Computed values

We ran r²SCAN on rock-salt hafnium(III) nitride (Fm$\bar{3}$m) and found that its density of states within about 0.4 eV of the Fermi energy is 0.297 states/eV per atom.
We ran AM05 on a (11$\bar{2}$0)-oriented ordered CdS$_{0.75}$Te$_{0.25}$ surface (R$\bar{3}$m) (slab thickness = 5.8 Å) (remark: doubtful: it includes the strain energy of another functional's geometry) and found that its surface formation energy is 0.68 J/m2.
When a (11$\bar{2}$0)-oriented Li2 Si1 surface (R$\bar{3}$m) (slab thickness = 6.5 Å) is calculated with r²SCAN (remark: doubtful: it includes the strain energy of another functional's geometry), the surface formation energy is 0.67 J/m2.
When ordered NiS$_{0.5}$Se$_{0.5}$ (P$\bar{6}$m2) is calculated with PET-OMat-S (machine-learned potential) (remark: without LO-TO splitting), the highest phonon wavenumber at q = 0 (without LO–TO splitting) is 224 1/cm.
We ran PBE on a (100)-oriented Al1 As3 Ga2 surface (Imm2) (slab thickness = 6.0 Å) and found that its E$_{vac}$ − E$_{VBM}$ is 5.14 eV.
When a (001)-oriented Ge2 Ni1 Pd2 Ru1 surface (P$\bar{4}$m2) (slab thickness = 13.0 Å) is calculated with r²SCAN (remark: doubtful: it includes the strain energy of another functional's geometry), the surface formation energy is 1.32 J/m2.
We ran PBE on a (001)-oriented Ag2 Mg1 surface (Cmcm) (slab thickness = 11.9 Å) (remark: doubtful: it includes the strain energy of another functional's geometry) and found that its surface formation energy is 0.73 J/m2.
We ran HSE06@PBE on a (101) slab of bismuth oxyselenide (Bi$_{2}$O$_{2}$Se) (I4/mmm) (slab thickness = 11.2 Å) and found that its electron affinity is 3.09 eV.
We ran PBE on Fe1 Mo2 (P$\bar{3}$m1) and found that its calculated band gap is 0.00 eV.
When a neutral magnesium monovacancy (site 1 of 2) in ordered Mg$_{0.75}$Zn$_{0.25}$O (R$\bar{3}$m) (cell size N$_{atoms}$ = 32) is calculated with PBEsol, the largest local spin magnetic moment μ$_{spin}$ is 0.239 μ_B.
We ran PBE on a (010)-oriented ordered Ge$_{0.5}$Si$_{0.5}$O$_{2}$ surface (P2$_{1}$/c) (slab thickness = 6.5 Å) (remark: doubtful: it includes the strain energy of another functional's geometry) and found that its surface formation energy is 0.86 J/m2.
When iodine substituting for selenium (site 1 of 3) in Ga3 In1 S1 Se3 (P3m1) (site fraction 1/12) is calculated with LAK (remark: doubtful: the moment doesn't fit the electron count, so bands are partly filled on this k-mesh), the net spin magnetization integrated over the cell is 0.778 μ_B and the largest local spin magnetic moment μ$_{spin}$ is 0.054 μ_B.
As measured, BN (cubic, F-43m) has an electron affinity of -0.3 eV. We ran HSE06 on an isolated sheet of rhombohedral boron nitride (layer count 4) (remark: doubtful) and found that its electron affinity is 1.32 eV.
Measurements on bulk PbS0.5Se0.5 (alloy, Fm-3m) find a band gap of 0.33 eV (300 K). We ran HSE06@PBE on a (11$\bar{2}$0)-oriented ordered PbS$_{0.5}$Se$_{0.5}$ surface (R$\bar{3}$m) (slab thickness = 8.5 Å) and found that its calculated band gap is 1.72 eV.
When a (010)-oriented Mo1 Ti1 surface (Cmmm) (slab thickness = 11.6 Å) is calculated with r²SCAN, the mean nearest-neighbor separation is 2.667 angstrom, the vertical distance between the film's topmost and bottommost nuclei is 9.350 angstrom and the separation of the closest pair of atoms is 2.664 angstrom.
We ran r²SCAN on germanium substituting for silicon in N8 Si3 Zr3 (R3) (site fraction 1/6) and found that its calculated largest E$_{g}$ near the Fermi energy is 2.263 eV and its calculated energy separation between the highest filled and lowest empty states is 2.263 eV.
We ran PBEsol on In4 S4 Se1 Te1 (P1) (remark: doubtful: it includes the strain energy of another functional's geometry) and found that its ΔH$_{mix}$ relative to In$_{2}$S$_{2}$Se (C2) and In$_{2}$S$_{2}$Te (C2) is 1.809 meV atom⁻¹.
We ran PBE+D3(BJ) on an isolated sheet of tungsten(IV) sulfide (WS$_{2}$) (P6$_{3}$/mmc) (layer count 2) and found that its cleavage energy is 0.57 J/m2.
We ran AM05 on Mo substituting for Re in W6Re (P-1) (1 in 4) and found that its density of states within about 0.4 eV of the Fermi energy is 0.591 states/eV per atom.
When an isolated sheet of diantimony triselenide (Sb$_{2}$Se$_{3}$) is calculated with PBE, the electron affinity is 4.97 eV.
When a (11$\bar{2}$0)-oriented Hg2 Mg1 S3 surface (P3m1) (slab thickness = 6.2 Å) is calculated with HSE06@PBE, the calculated band gap is 2.34 eV.
When a (11$\bar{2}$0)-oriented Ca2 Cl1 F3 surface (R3m) (slab thickness = 5.9 Å) is calculated with PBE, the E$_{vac}$ − E$_{VBM}$ is 6.56 eV.
When Cl6 Cs1 Ni2 Rb1 (P$\bar{6}$m2) is calculated with HSE06, the largest local spin magnetic moment μ$_{spin}$ is 1.685 μ_B.
We ran SCAN on aluminum substituting for germanium (site 1 of 2) in ordered Ge$_{1.5}$Si$_{1.5}$N$_{4}$ (C2) (site fraction 1/6) (remark: doubtful: it includes the strain energy of another functional's geometry) and found that its substitutional energy is -1.60 eV.
We ran PBE on As1 In3 P2 (I$\bar{4}$m2) and found that its B$_{0}$ is 57 GPa.
We ran r²SCAN on a (110) surface slab of indium monoarsenide (InAs) (ca. 13 Å thick) and found that its E$_{vac}$ − E$_{VBM}$ is 5.09 eV.
In the lab, VSe2 (P-3m1) shows a = 3.35, c = 6.12 Å (1T). When vanadium(IV) selenide (VSe$_{2}$) (P$\bar{3}$m1) is calculated with PBE+D3(BJ), the lattice constant a is 3.298 angstrom and the cell length c is 5.978 angstrom.
In experiments on CdGeAs2 (I-42d), the band gap is 0.54 eV (298 K). We ran HSE06+D3(BJ) on chalcopyrite cadmium germanium diarsenide (I$\bar{4}$2d) and found that its calculated direct gap E$_{g}$,dir is 0.508 eV.
When Mo substituting for In in corundum-type In2O3 (R-3c) (1 in 16) is calculated with WC (remark: doubtful: it includes the strain energy of another functional's geometry), the substitutional energy is 0.70 eV.
We ran PBE+D3(BJ) on sulfur substituting for selenium (next to 3 Mo) in ordered Mo$_{0.5}$W$_{0.5}$Se$_{2}$ (P$\bar{6}$m2) (site fraction 1/16) and found that its substitutional energy is -0.49 eV.
When a (010) slab of hafnium(IV) silicate (HfSiO$_{4}$) (Cmmm) (slab thickness = 16.4 Å) is calculated with PBEsol, the E$_{vac}$ − E$_{VBM}$ is 7.02 eV.
We ran revPBE+D3(BJ) on the (110) surface of zinc-blende AlP (F-43m) (11.7 Å film) and found that its electron affinity is 4.33 eV.